First-principles data

PBEsol run on GaY3N4 (space group P-43m, cubic) finished: compression modulus = 125 GPa
LDA run on RuPdTiSi6 (space group P3m1, trigonal) finished: mean atomic volume = 15 A^3/atom
PBE run on gamma-TiH (space group P4_2/mmc, tetragonal) (remark: without LO-TO splitting) finished: highest-frequency Γ mode without LO–TO splitting = 1419 cm^-1
PET-OMat-S (machine-learned potential) run on HgZn3Se2Te2 (space group Pmm2, orthorhombic), -0.5% biaxial strain in the (001) plane finished: mean atomic volume = 28 A^3/atom
PBE run on LiNbO3-type NiTiO3, -1% biaxial strain in the (0001) plane finished: mean atomic volume = 10 A^3/atom [measured: unstrained NiTiO3 (R-3): volume 10.08 Å³/atom (diffraction)]
PBE run on Ba2TiTaO6 (space group P4/mmm, tetragonal) (remark: without LO-TO splitting) finished: highest-frequency Γ mode without LO–TO splitting = 584 cm^-1
PBEsol run on NaCl-type ZrP, at 5 GPa finished: mean atomic volume = 17 A^3/atom [measured: ZrP (Fm-3m) at ambient pressure: volume 18.30 Å³/atom (diffraction)]
PBEsol run on Al2PAs (space group P-4m2) finished: mean atomic volume = 22 A^3/atom
PET-OMAD-S (machine-learned potential) run on RhPtPb4 (space group I422, tetragonal) finished: compression modulus = 84 GPa
LAK run on PbGeSSe (space group Pm) finished: directional harmonic mean hole mass ⟨1/mh*⟩⁻¹ = 0.246 mₑ
PBE run on Si4Ge3Sn (space group Cm, monoclinic), +2.4% uniaxial strain along [010] finished: strain energy per atom = 4.999 meV per atom, longitudinal stress in uniaxial tension (+) or compression (−) = 2.832 GPa
HSE06@PBE run on HfZrO4 (space group P2_1/c, monoclinic) finished: calculated energy band gap = 5.7 eV